With LDA, we obtain for O substituting for N in VWCN [R3m] (25% O) a density of states within about 0.4 eV of the Fermi energy of 0.523 states/eV per atom.
When Pd (Fm-3m) is measured, the work function is 4.99 eV (Richardson value, thermionic emission). With optB86b-vdW, we obtain for hcp palladium(0001) surface [#194] (6.8 Å thick layer) a WF of 5.57 eV.
With r2SCAN, we obtain for a (110)-oriented film of SrCaPBr (ca. 9 Å thick, in the ordered crystal's own setting) an ionization potential of 3.39 eV.
Calculations on a (110)-oriented film of TiTaSi4 (film thickness ~8 Å, plane indexed on the ordered lattice, Ge replacing the outermost Si atoms) with PBE yield a density of states within about 0.2 eV of the Fermi energy of 0.527 states/eV per atom.
Calculations on InGaAlAs3(11-20) surface [#156] (8.3 Å thick layer) with HSE06 yield a computed Eg^dir of 1.851 eV.
Calculations on the (110) surface of Fe2CoNi [P4/mmm] (6.1 Å film) with PBEsol yield a density of states within about 0.2 eV of the Fermi energy of 0.937 states/eV per atom, a DOS spin polarization near EF of -61.27 % and a max. atomic spin moment ms of 2.869 μ_B.
Calculations on a freestanding sheet of PbTl2GeTe2 [#160] (number of layers: 1) with PBE+D3(BJ) (remark: doubtful) yield a WF of 5.24 eV.
Calculations on P substituting for Se (site 7 of 8) in Ta3MoSe8 [#8] (6.25% P doping) with rev-vdW-DF2 yield a density of states within about 0.4 eV of the Fermi energy of 0.597 states/eV per atom.
With PBE, we obtain for CaAg4Bi2 [#166] a density of states within about 0.2 eV of the Fermi energy of 0.179 states/eV per atom, an elastic stiffness constant C11 of 93.30 GPa, an elastic stiffness constant C12 of 43.67 GPa, an elastic stiffness constant C13 of 30.47 GPa, an elastic stiffness constant C33 of 60.25 GPa and an elastic stiffness constant C44 of 4.13 GPa.
Calculations on HZO(100) surface [#59] (7.1 Å thick layer) with WC yield an ionization potential of 5.68 eV.
With PBEsol, we obtain for O substituting for N in chalcopyrite beryllium silicon nitride (1/16 substitution) a cell parameter a of 4.050 Å, a unit-cell parameter c of 8.136 Å, an avg. dopant–NN distance (4 neighbors) of 1.853 Å and a relative change in mean atomic volume of -0.011 %.
Calculations on HfPtSe3Te [#6] with PBE+D3(BJ) yield a cell parameter a of 6.076 Å, a unit cell dimension b of 3.770 Å, a unit-cell parameter c of 12.29 Å, a theoretical density of 8.709 g/cm3, an average nearest-neighbor distance of 2.591 Å and a β (conventional cell) of 90.92 degrees.
Calculations on LuScB2S6 [R-3] with r2SCAN yield a cell parameter a of 6.033 Å and a unit-cell parameter c of 19.12 Å.
With rSCAN, we obtain for In4AlGaP4As2 [C222] a computed E_gap of 1.15 eV.
With r2SCAN, we obtain for ZrTiFe2H2 [#38] (remark: doubtful: it includes the strain energy of another functional's geometry) a ΔHf of -0.08 eV atom⁻¹.
With PBEsol, we obtain for orthorhombic nickel germanide(100) surface (10.6 Å thick layer) an average nearest-neighbor distance of 2.343 Å, a distance between the top and bottom atomic planes of the slab of 9.819 Å and a closest atom–atom distance of 2.305 Å.
Calculations on CaMgS2(10-10) surface [#166] (4.5 Å thick layer) with HSEsol yield a computed E_gap of 3.12 eV.
With r2SCAN, we obtain for H substituting for N (next to 2 Nb and 4 Ti) in Ti2NbVN4 [#47] (12.5% H doping) a density of states within about 0.4 eV of the Fermi energy of 0.543 states/eV per atom.
With PET-OMat-S (machine-learned potential), we obtain for Hf2ZrC3 [#71] a volume of 12.7 Å3/atom.
In experiments on bulk YN (Fm-3m), the smallest direct gap is 1.45 eV (powder, optical absorption edge). With WC, we obtain for the (001) surface of rock-salt YN [Fm-3m] (9.8 Å film) a computed Eg^dir of 0.185 eV.
With LDA, we obtain for CsK3 [#123] a volume of 63.2 Å3/atom.
Calculations on OsRuAl4(100) surface [#12] (16.7 Å thick layer) with MS2 (remark: doubtful: it includes the strain energy of another functional's geometry) yield a specific surface energy of 2.07 J/m^2.
Calculations on a neutral Co-on-Cu antisite (next to 8 Al and 3 Co) in CoAgCu2Al6 [#156] (periodic cell with 30 atoms) with PBEsol yield a density of states within about 0.4 eV of the Fermi energy of 0.245 states/eV per atom.
With optB88-vdW, we obtain for SiSn [#156] a density of states within about 0.4 eV of the Fermi energy of 0.139 states/eV per atom.